Simulation summary

According to PBEsol, the (010) surface of monoclinic HfO2 (space group P21/c) (5.2 Å film) has a γ_surf of 2.7 J/m².
According to PBEsol, the (100) face of ordered RuP0.5As0.5 (space group Pmn21, #31) (film 8.0 angstroms in thickness) has a mean nearest-neighbour distance of 2.330 Å, a film thickness measured between the outermost atomic centers of 6.813 Å and a closest atom–atom distance of 2.217 Å.
According to PBE, the neutral point defect V_Ag in AgSn2 (space group Fm-3m, #225) (cell size N_atoms = 24) has a mean outward relaxation of the nearest neighbours around the defect of -0.161 Å and a largest displacement of a host atom of 0.161 Å.
According to MACE-MPA-0 (machine-learned potential), CsCoCl3 (cesium trichlorocobaltate(II)) (space group P63/mmc, #194) has a heat of formation of -1.3 eV atom⁻¹.
At the PBEsol level, the (110) surface of Heusler VMn2Al (space group Fm-3m) (8.1 Å film) (remark: doubtful) shows a work function φ of 4.9 eV.
At the LDA level, the neutral point defect Ge_Se in rhombohedral germanium(II) selenide (space group R3m, #160) (supercell of 32 atoms, under germanium-rich conditions) shows a defect formation energy of 1.3 eV.
According to rev-vdW-DF2, the (100) face of IrPt (space group C2/m, #12) (film 9.0 angstroms in thickness) has a computed bandgap energy of 0.0 eV.
According to PBEsol, the (11-20) surface of Si2GeSn (space group R3m) (6.1 Å film, hydrogen-capped) has a nucleus-to-nucleus film thickness excluding hydrogen atoms of 4.213 Å and a minimum pair distance r_min (H atoms omitted) of 2.395 Å.
According to LDA, the (110) face of ordered Sc0.5In0.5N (space group P4/mmm, #123) (film 9.1 angstroms in thickness) (remark: doubtful: the gap is so narrow that the bands may be crossed or inverted) has a computed bandgap energy of 0.1 eV.
At the PET-OMat-S (machine-learned potential) level, the (100) face of AuIn4 (space group C2/m, #12) (film 12.3 angstroms in thickness) shows a γ_surf of 0.4 J/m².
At the PBE level, the (100) face of Zr3Ga2 (space group P4/mbm, #127) (film 10.9 angstroms in thickness) shows an average DOS within approximately ±0.2 eV of the Fermi level of 1.281 states/eV per atom.
According to HSE06, the (11-20) face of Al4P2AsSb (space group R3m, #160) (film 6.1 angstroms in thickness) has a computed bandgap energy of 0.7 eV.
According to vdW-DF-cx, the (100) face of Pb2SnSe2Te (space group Imm2, #44) (film 8.7 angstroms in thickness) has an electron affinity (EA) of 4.0 eV.
According to PBEsol, the (11-20) surface of RhCo (space group R-3m) (7.8 Å film) has a γ_surf of 2.6 J/m².
According to PBE+D3(BJ), a 2D slab of ordered GaTe0.5Se0.5 (space group P3m1, #156) (2 monolayers) has a computed E_g^dir of 0.960 eV. Experiment gives GaTe0.5Se0.5 (alloy, monoclinic, C2/m) a band gap of 1.8 eV (nanostructure, photoluminescence).
According to r2SCAN, In2GaAs3 (space group P3m1, #156) (remark: doubtful: the gap is so narrow that the bands may be crossed or inverted) has a computed E_g^dir of 0.076 eV.